DFT results

Formula & Functional & Length of lattice vector a [Å] & Unit-cell parameter b [Å] & c-axis length [Å] & observed \\
\hline
alpha-CdCs2I4 & DFT (PBEsol) & 7.872 & 8.287 & 10.84 & a = 7.827, b = 8.397, c = 11.05 Å (diffraction, on the paper's own axes) \\